Simulation summary

Cu4In3ScO8 (space group C2/m, #12); PBEsol (remark: doubtful); directionally averaged hole effective mass (harmonic mean) 3.468 m₀
Zr2VCN2 (space group P-3m1, #164); PBE (remark: doubtful); ρ_0λ along c 19.14 10⁻¹⁶ Ω m²
ordered Ba0.5Sr0.5HfO3 (space group P4/mmm, #123), +2% biaxial strain in the (001) plane, other dimensions held; PBE (remark: doubtful); directionally averaged hole effective mass (harmonic mean) 1.309 m₀
Sn3HfF10 (space group Pmmm), at 9 GPa; PBE0@PBE; calculated E_g (direct) 4.049 eV
Sn2GeSiO8 (space group Cmm2), -3.6% biaxial strain in the (010) plane; PBEsol; directionally averaged hole effective mass (harmonic mean) 1.467 m₀; total energy per atom referenced to zero strain 55.80 meV/atom; mean in-plane normal stress in the tension-positive convention -25.44 GPa
Na2CuSi2O6 (space group P21/c, #14); PBE; ΔE_f -2.1 eV/atom
titanium trialuminide (space group I4/mmm, #139), on the lattice of ZrAl3; r2SCAN; D(E) averaged from about 0.2 eV below to about 0.2 eV above E_F 0.341 states/eV per atom
Co2NiSi6 (space group P-3m1, #164); SevenNet-0 (machine-learned potential); volume 13 Å³ per atom
In2Ga5As7 (space group P1, #1); PET-MAD-S 1.6 (machine-learned potential); bulk modulus 59 GPa
Ti3WSi8 (space group Amm2, #38); PBE+rVV10L; D(E) averaged from about 0.4 eV below to about 0.4 eV above E_F 0.425 states/eV per atom
ordered Hg0.5Zn0.5Se (space group P63mc, #186); PBEsol; unit-cell edge length a 4.147 Å; cell parameter along the c axis 13.75 Å; mass density 6.878 g cm⁻³; avg. NN distance r_NN 2.503 Å
YBa2Cu3O7 (space group Pmmm, #47), +2% uniaxial strain along [100]; r2SCAN; volume 13 Å³ per atom [measured: unstrained YBa2Cu3O7 (Pmmm): volume = 13.25 Å³/atom (diffraction)]
Sn7ZnO8 (space group Cm, #8), +2% uniaxial strain along [100], other dimensions held; LDA; directionally averaged hole effective mass (harmonic mean) 2.280 m₀
CuNiSe2 (space group P3m1, #156), -2% biaxial strain in the (0001) plane; r2SCAN; D(E) averaged from about 0.4 eV below to about 0.4 eV above E_F 0.509 states/eV per atom; total energy per atom referenced to zero strain 8.011 meV/atom; mean in-plane normal stress in the tension-positive convention -3.353 GPa
SD-Li2PNO2, +3% biaxial strain in the (010) plane; revPBE+D3(BJ) (remark: doubtful); directionally averaged hole effective mass (harmonic mean) 5.865 m₀
ordered Ge0.125Si0.875 (space group P-43m, #215); PBEsol; unit-cell edge length a 5.458 Å; mass density 2.750 g cm⁻³; avg. NN distance r_NN 2.359 Å; shortest center-to-vertex distance in the Ge coordination polyhedron 2.388 Å; largest Ge–ligand distance in the first coordination shell 2.388 Å